When WMoIrPt [Pmmm] is calculated with DFT-LDA (remark: without LO-TO splitting), the maximum zone-center phonon frequency (no LO-TO splitting) is 190 cm-1.

We ran DFT (PBEsol) on tetragonal Zn3Be2S4Se [#119] (remark: without LO-TO splitting) and found that its maximum zone-center phonon frequency (no LO-TO splitting) is 590 cm-1.

We ran MACE-MPA-0 (machine-learned potential) on orthorhombic PdSe2F [#20] (+1% [100] uniaxial strain) (remark: without LO-TO splitting) and found that its maximum zone-center phonon frequency (no LO-TO splitting) is 291 cm-1.

When orthorhombic SiSSe [#65] is calculated with rev-vdW-DF2 (remark: without LO-TO splitting), the maximum zone-center phonon frequency (no LO-TO splitting) is 571 cm-1.

When orthorhombic Ta3GeC [#63] is calculated with r2SCAN meta-GGA (remark: without LO-TO splitting), the maximum zone-center phonon frequency (no LO-TO splitting) is 727 cm-1.

When hexagonal ordered Mg2PdGa0.5Al0.5 [#187] is calculated with SevenNet-l3i5 (machine-learned potential) (remark: without LO-TO splitting), the maximum zone-center phonon frequency (no LO-TO splitting) is 285 cm-1.

We ran DFT (PBEsol) on rhombohedral ordered In0.5Al2.5N2As [#146] (+1.6% biaxial strain parallel to (0001)) (remark: without LO-TO splitting) and found that its maximum zone-center phonon frequency (no LO-TO splitting) is 764 cm-1.

When monoclinic ordered InP0.4As0.4Sb0.2 [#8] (uniaxially strained by +1.6% along [100], zero transverse strain) is calculated with DFT (PBEsol) (remark: without LO-TO splitting), the maximum zone-center phonon frequency (no LO-TO splitting) is 303 cm-1.

We ran PET-MAD-S 1.6 (machine-learned potential) on tetragonal Be4RbAs3 [#123] (remark: without LO-TO splitting) and found that its maximum zone-center phonon frequency (no LO-TO splitting) is 535 cm-1.

We ran HSE06 hybrid DFT on trigonal YLa3S6 [#156] (remark: without LO-TO splitting) and found that its maximum zone-center phonon frequency (no LO-TO splitting) is 296 cm-1.

When tetragonal Al2CuAsS2 [#119] is calculated with r2SCAN meta-GGA (remark: without LO-TO splitting), the maximum zone-center phonon frequency (no LO-TO splitting) is 457 cm-1.

We ran r2SCAN meta-GGA on orthorhombic Fe2RuIrSr2Si4 [#21] (remark: without LO-TO splitting) and found that its maximum zone-center phonon frequency (no LO-TO splitting) is 422 cm-1.

When tetragonal Al3Ru2 [#139] is calculated with HSE06 hybrid DFT (remark: without LO-TO splitting), the maximum zone-center phonon frequency (no LO-TO splitting) is 421 cm-1.

When La2OSe2 [Ibam] is calculated with DFT-LDA (remark: without LO-TO splitting), the maximum zone-center phonon frequency (no LO-TO splitting) is 460 cm-1.

When rhombohedral AuBa [#166] (constrained to the BaIr lattice) is calculated with r2SCAN meta-GGA (remark: without LO-TO splitting), the maximum zone-center phonon frequency (no LO-TO splitting) is 123 cm-1.

We ran DFT (PBEsol) on D022 TaNi3 [I4/mmm] (-2.4% biaxial strain in the (001) plane) (remark: without LO-TO splitting) and found that its maximum zone-center phonon frequency (no LO-TO splitting) is 278 cm-1.

We ran HSE06 hybrid DFT on cubic NbAu3Se4 [#215] (remark: without LO-TO splitting) and found that its maximum zone-center phonon frequency (no LO-TO splitting) is 276 cm-1.

We ran HSE06 hybrid DFT on tetragonal GaAgZr2 [#123] (remark: without LO-TO splitting) and found that its maximum zone-center phonon frequency (no LO-TO splitting) is 211 cm-1.

We ran r2SCAN meta-GGA on RhSn2 [I4/mcm] (+3% biaxial strain in the (110) plane) (remark: without LO-TO splitting) and found that its maximum zone-center phonon frequency (no LO-TO splitting) is 201 cm-1.

We ran MACE-MPA-0+D3(BJ) (machine-learned potential) on cinnabar-type mercury(II) selenide [#154] (-1.5% biaxial strain parallel to (11-20)) (remark: without LO-TO splitting) and found that its maximum zone-center phonon frequency (no LO-TO splitting) is 205 cm-1. When unstrained HgSe (F-43m) is measured, the highest zone-centre phonon is 132 cm⁻¹ (far-infrared reflectivity).

We ran GAM on CsLiI2 [P4/nmm] (-3% uniaxial strain along [001]) (remark: without LO-TO splitting) and found that its maximum zone-center phonon frequency (no LO-TO splitting) is 332 cm-1.

We ran DFT (PBEsol) on orthorhombic ordered Cd0.5Hg0.5Se0.5Te0.5 [#25] (remark: without LO-TO splitting) and found that its maximum zone-center phonon frequency (no LO-TO splitting) is 170 cm-1.

We ran rVV10 on rhombohedral CS14 [#166] (at p = 4.5 GPa) (remark: without LO-TO splitting) and found that its maximum zone-center phonon frequency (no LO-TO splitting) is 1486 cm-1.

When rhombohedral ordered In0.6Al0.4As [#160] (at p = 1 GPa) is calculated with DFT (PBEsol) (remark: without LO-TO splitting), the maximum zone-center phonon frequency (no LO-TO splitting) is 364 cm-1.

When cubic barium zirconium oxide [#221] (applied [110]–[001] shear of +1.5%) is calculated with DFT (PBEsol) (remark: without LO-TO splitting), the maximum zone-center phonon frequency (no LO-TO splitting) is 507 cm-1. In the lab, unstrained BaZrO3 (cubic perovskite, Pm-3m) shows a highest zone-centre phonon of 516 cm⁻¹ (single crystal, infrared reflectivity with Kramers-Kronig analysis).

We ran SevenNet-l3i5 (machine-learned potential) on hexagonal AuSrP [#187] (remark: without LO-TO splitting) and found that its maximum zone-center phonon frequency (no LO-TO splitting) is 196 cm-1.

When ZnSiN2 [I-42d] (+3% biaxial strain in the (110) plane, other dimensions held) is calculated with DFT (PBEsol) (remark: without LO-TO splitting), the maximum zone-center phonon frequency (no LO-TO splitting) is 814 cm-1.

We ran HSE06+D3 on cubic argon [#223] (at p = 3 GPa) (remark: without LO-TO splitting) and found that its maximum zone-center phonon frequency (no LO-TO splitting) is 191 cm-1.

We ran r2SCAN meta-GGA on monoclinic ordered CuIn0.5Ga0.5SeTe [#5] (-1.5% biaxial strain parallel to (001)) (remark: without LO-TO splitting) and found that its maximum zone-center phonon frequency (no LO-TO splitting) is 221 cm-1.

We ran DFT (PBEsol) on fluorite-type platinum dialuminide (+1.2% [111] uniaxial strain) (remark: without LO-TO splitting) and found that its maximum zone-center phonon frequency (no LO-TO splitting) is 297 cm-1.

We ran r2SCAN meta-GGA on Nb2Ru [I4/mmm] (remark: without LO-TO splitting) and found that its maximum zone-center phonon frequency (no LO-TO splitting) is 258 cm-1.

When monoclinic silicon(IV) oxide [#5] is calculated with Tersoff (force field) (remark: without LO-TO splitting), the maximum zone-center phonon frequency (no LO-TO splitting) is 1238 cm-1. When SiO2 (rutile (stishovite), P42/mnm) is measured, the highest zone-centre phonon is 967 cm⁻¹ (Raman scattering).